Simulation summary

YLuCd2P2O2 (space group P2/m, No. 10), on the lattice of YLuZn2P2O2
functional: DFT (PBEsol)
calculated energy gap: 0.54 eV

güggenite (MgCu2O3), +0.5% uniaxial strain along [100]
functional: optPBE-vdW
volume per atom: 10.4 Å^3/atom
measured: unstrained MgCu2O3 (Pmmn): volume 9.94 Å³/atom (diffraction)

CrV3C2N2 (space group P-6m2, No. 187)
functional: DFT (r2SCAN)
D(E) averaged from about 0.2 eV below to about 0.2 eV above E_F: 0.491 states/eV per atom
near-E_F spin polarization: 22.05 %
largest single-site spin moment (m_max): 0.949 Bohr magnetons

La2NiSnO6 (space group P4/mmm, No. 123), at 6 GPa
functional: DFT (r2SCAN)
volume strain ε_V: -3.115 %

ScInS2 (space group P63/mmc, No. 194)
functional: PET-OMAD-S (machine-learned potential)
bulk modulus: 53 GPa

anti-Ruddlesden–Popper Ca4As2O (space group I4/mmm, No. 139)
functional: hybrid DFT (HSE06)
calculated energy gap: 1.93 eV

In2GaBN4 (space group Amm2, No. 38)
functional: DFT (PBEsol)
calculated minimum direct energy gap: 0.348 eV

Ag5Cu4 (space group I4/mmm, No. 139)
functional: BEEF-vdW
D(E) averaged from about 0.2 eV below to about 0.2 eV above E_F: 0.294 states/eV per atom

Ba2SrCdTe4 (space group Imma), Imma order with 46% unlike pairs
functional: DFT (LDA)
remark: doubtful: it includes the strain energy of another functional's geometry
configurational energy (P2/m ordering taken as zero): 0.246 meV/atom

cubic calcium manganate
functional: PBEsol+SOC
remark: not the ground state
net spin moment: 0.60 μB per atom

zinc-blende beryllium sulphide (space group F-43m, No. 216), -0.75% biaxial strain in the (111) plane
functional: optPBE-vdW
hole effective mass (harmonic mean over directions): 0.490 mₑ
strain energy per atom: 1.225 meV/atom
average in-plane normal stress (+ tensile, − compressive): -1.740 GPa

CsCl-type AgLi (space group Pm-3m)
functional: DFT (r2SCAN)
D(E) averaged from about 0.2 eV below to about 0.2 eV above E_F: 0.284 states/eV per atom
average electron speed at the Fermi level: 10.60 10⁵ m/s

magnesium ditantalate (space group C2/m, No. 12), on the lattice of MgV2O6
functional: hybrid DFT (HSE06)
calculated energy gap: 5.86 eV
measured: unstrained MgTa2O6 (P42/mnm): band gap 4.28 eV (absorption edge in optical transmission)

ZrNbMnFe (space group F-43m, No. 216)
functional: PBEsol+SOC
D(E) averaged from about 0.2 eV below to about 0.2 eV above E_F: 0.525 states/eV per atom

CdZnTe2 (space group Pna21, No. 33)
functional: hybrid DFT (HSE06)
E_f: -0.59 eV atom⁻¹

BaCaSn2O6 (space group P4/mmm, No. 123)
functional: revTPSS
remark: doubtful: it includes the strain energy of another functional's geometry
E_f: -2.22 eV atom⁻¹

Pb6Si3C (space group R3m, No. 160)
functional: DFT (LDA)
remark: doubtful: it includes the strain energy of another functional's geometry
E_f: 0.77 eV atom⁻¹

IrZn2Ge (space group P63/mmc)
functional: DFT (r2SCAN)
volume per atom: 15.5 Å^3/atom

wurtzite magnesium telluride, +3.6% shear strain between [1-100] and [11-20]
functional: DFT (PBEsol)
m_e*: 0.17 mₑ

In3Se3S (space group R-3m)
functional: SCAN
remark: doubtful: it includes the strain energy of another functional's geometry
E_f: -0.57 eV atom⁻¹

CoPtPdCu (space group F-43m, No. 216)
functional: SCAN+rVV10
net spin moment: 0.64 μB per atom

Fe4Pt3Ni (space group Pmmm, No. 47)
functional: DFT (r2SCAN)
crystal density: 13.56 g/cm3
average distance from each atom to its closest neighbor: 2.602 Å
cell length a: 3.703 Å
unit-cell parameter b: 3.788 Å
lattice constant c: 7.568 Å
Ni-site bond length averaged over the 12 nearest neighbours: 2.617 Å

FeCo2Sn (space group P4/mmm, No. 123)
functional: DFT (LDA)
D(E) averaged from about 0.2 eV below to about 0.2 eV above E_F: 1.049 states/eV per atom
average electron speed at the Fermi level: 2.200 10⁵ m/s
near-E_F spin polarization: -63.13 %
largest single-site spin moment (m_max): 2.667 Bohr magnetons

RuCo2Ni2Si10 (space group R3m)
functional: DFT (r2SCAN)
cell length a: 3.774 Å
lattice constant c: 47.83 Å
crystal density: 5.212 g/cm3
average distance from each atom to its closest neighbor: 2.296 Å
minimum first-shell distance around Ni: 2.303 Å
maximum first-shell bond length around nickel: 2.396 Å